{"compound": "orthorhombic perovskite barium titanate", "system": "-0.8% biaxial strain in the (001) plane", "method": "PET-MAD-S 1.6+D3(BJ) (machine-learned potential)", "atomic volume [Å³ per atom]": 13, "experiment": "unstrained BaTiO3 (Amm2): volume 12.87 Å³/atom (diffraction)"}
{"compound": "La₂TiMnS₆", "space_group": "Fm3̄m", "method": "PBE", "remark": "doubtful: it includes the strain energy of another functional's geometry", "formation energy [eV/atom]": -1.4}
{"compound": "manganese selenide", "space_group": "P6₃/mmc", "method": "MS2", "remark": "not the ground state", "total magnetic moment per atom [μB per atom]": 2.4}
{"compound": "Ge₂SbGaTe₅", "space_group": "P3m1", "system": "at 2 GPa", "method": "rSCAN", "calculated E_gap [eV]": 0.0}
{"compound": "Mn₃Fe₃Sn₂", "space_group": "P6̄m2", "method": "PBEsol", "lattice constant a [Å]": 5.392, "unit cell dimension c [Å]": 4.189, "mass per unit volume [g/cm3]": 8.971, "avg. NN distance r_NN [Å]": 2.494, "shortest center-to-vertex distance in the Mn coordination polyhedron [Å]": 2.430, "longest Mn bond length in the first coordination shell [Å]": 2.962}
{"compound": "Fe₂PCl", "space_group": "P4mm", "system": "+1% uniaxial strain along [110]", "method": "LDA", "total magnetic moment per atom [μB per atom]": 1.1}
{"compound": "Sn₃Ge₄C", "space_group": "P3m1", "system": "-2.25% biaxial strain in the (10-10) plane", "method": "revPBE", "average DOS within approximately ±0.2 eV of the Fermi level [states/eV per atom]": 0.127}
{"compound": "ZrNiSi4", "space_group": "R-3m", "method": "PET-OMat-S (machine-learned potential)", "remark": "without LO-TO splitting", "top zone-centre optical mode [cm^-1]": 396}